Calculated properties

Compound  Space group  Case  measured  Method  Cell volume per atom [Å³ per atom]
PdAg3Co2Sn2  Pm  -  -  GGA-PBE  16.8
ZnCdSeTe  Pmm2  -  -  PET-OMat-S (machine-learned potential)  29.7
2H-Si0.5Ge0.5  -  -0.8% biaxial strain parallel to (0001)  -  GGA-PBEsol  20.9
WC-type vanadium(III) nitride  P-6m2  -  VN (Fm-3m): volume = 8.77 Å³/atom (diffraction)  GGA-PBEsol  8.4
Heusler AlTaRu2  Fm-3m  -  -  GGA-PBE  14.8
C14 Laves phase NbFe2  -  +2% biaxial strain parallel to (0001)  -  PET-OMat-S (machine-learned potential)  13.4
Pb2ZrTiO6 (lead zirconate titanate 50/50)  Pmm2  +4.5% biaxial strain parallel to (001)  -  GGA-PBEsol  13.8
SI2 (sulfur diiodide)  P4_2/mnm  -  -  r²SCAN+D3(BJ)  38.0
Mn2PtNi5  Pmmm  -  -  GGA-PBEsol  11.4
γ-copper monobromide  -  initial structure: I-4m2  volume = 23.03 Å³/atom (diffraction)  PBE+D3(BJ)  22.5
TiTaC2  P4/mmm  -  -  LDA  10.3
MnPtNi2  Pmm2  -2.4% biaxial strain in the (010) plane  -  GGA-PBE  12.4
Al2Ga6Te3Se3S2  Pm  at 4.5 gigapascals  -  PBE+D3(BJ)  23.2
Pb2MoWO8  I-4  -1% axial strain in the [110] direction  -  GGA-PBEsol  14.7
LaCuOSe (lanthanum copper oxyselenide)  P4/nmm  -  volume = 18.19 Å³/atom (diffraction)  GGA-PBEsol  17.4
ordered Hf0.5Zr0.5C  R-3m  -1.2% axial strain in the [1-100] direction  -  GGA-PBE  12.7
TiRh  P4/mmm  +1.2% biaxial strain in the (001) plane  unstrained TiRh (P4/mmm): volume = 14.60 Å³/atom (diffraction)  GGA-PBE  15.1
Pb2Cd3S4Se  Imm2  -0.75% biaxial strain in the (001) plane  -  GGA-PBEsol  28.9
NiAg2  I4/mmm  -  -  GGA-PBEsol  14.5
ordered Ge0.5Si0.5O2  F-43m  -  -  SevenNet-0+D3(BJ) (machine-learned potential)  19.0
Pb3ZrTi2O9  Pmm2  -  -  LDA  12.9
VWTaC3  P3m1  -  -  GGA-PBE  10.2
GeSb  Fm-3m  +2% biaxial strain in the (001) plane  -  r²SCAN  24.9
RuNiSi2  P21  +1.6% biaxial strain in the (100) plane  -  r²SCAN  12.2